Calculated properties

Ca3Zn4Sn2 (space group C2/m) by DFT (r2SCAN) → imaginary part of the interband dielectric function at 0.5 eV 16, imaginary part of the interband dielectric function at 0.75 eV 24, imaginary part of the interband dielectric function at 1 eV 23, imaginary part of the interband dielectric function at 1.25 eV 29, imaginary part of the interband dielectric function at 1.5 eV 27, imaginary part of the interband dielectric function at 2 eV 24
double perovskite Ba<sub>2</sub>LuTaO<sub>6</sub> by DFT (r2SCAN) → non-SOC r2SCAN band gap 3.96 eV
Th<sub>2</sub>OsZn (space group P2<sub>1</sub>/m, #11) by DFT (r2SCAN) → reflectivity (450 nm) 55 %, reflectivity (550 nm) 55 %, reflectivity (633 nm) 58 %, reflectivity (650 nm) 59 %
Ti<sub>6</sub>MnRh<sub>5</sub> (space group Cmmm, #65) by DFT (r2SCAN) → magnetic moment per atom 0.03 Bohr magnetons per atom
TmCoGe (space group Pnma) by DFT (r2SCAN) → number of 4p electrons per germanium atom in filled states 3.2, E<sub>F</sub>-referenced center of mass of the occupied Ge 4p partial DOS -3.12 eV
LiNiCoF6 (space group P42nm) by r2SCAN+U → stiffness matrix element C<sub>11</sub> 123 GPa, stiffness matrix element C<sub>12</sub> 83.3 GPa, stiffness matrix element C<sub>13</sub> 61.6 GPa, stiffness matrix element C<sub>33</sub> 162 GPa, stiffness matrix element C<sub>44</sub> 44.1 GPa, stiffness matrix element C<sub>66</sub> 78.0 GPa
layered perovskite Sr<sub>2</sub>RuO<sub>4</sub> by DFT (r2SCAN) → G-modulus 78.1 GPa, E-modulus 199 GPa, Poisson's ratio 0.27, ρ<sub>calc</sub> 5.88 g/cm3, incompressibility K 146 GPa, universal anisotropy index (5G_V/G<sub>R</sub> + K<sub>V</sub>/K<sub>R</sub> − 6) 0.44 [experiment: shear modulus = 66.79 GPa (single crystal, 295 K), density = 5.911 g/cm³ (K2NiF4 type)]
K<sub>3</sub>PrTm<sub>2</sub>Te<sub>6</sub> (space group C2/m, #12) by r2SCAN+rVV10 shifted to the HSE06 gap (remark: 4f levels left out) → calculated absorption threshold measured from the band-gap energy 0.90 eV, lowest photon energy with direct absorption coefficient α<sub>dir</sub> ≥ 10 μm⁻¹ 2.93 eV, absorption coefficient at 589 nm from direct transitions 0.00 per μm, photovoltaic efficiency limit of a 0.5 μm film from direct optical transitions 4.6 %